{"formula": "lead(II) carbonate (PbCO3)", "sg": "P2_13", "xc": "r2SCAN with spin-orbit coupling", "valley splitting Δv of the valence band edge at the r²SCAN level [meV]": 0.000}
{"formula": "SrLuO2Br", "sg": "Cmcm", "xc": "PBE", "magnetic moment [Bohr magnetons per atom]": 0.0}
{"formula": "CaHfN2", "sg": "I4_1/amd", "xc": "HSE06", "magnetic moment [Bohr magnetons per atom]": 0.0}
{"formula": "Cs2KTiF6", "sg": "I4/mmm", "xc": "HSE06", "V/N [Å³ per atom]": 19, "observed": "Cs2KTiF6 (Fm-3m): volume 18.93 Å³/atom (diffraction)"}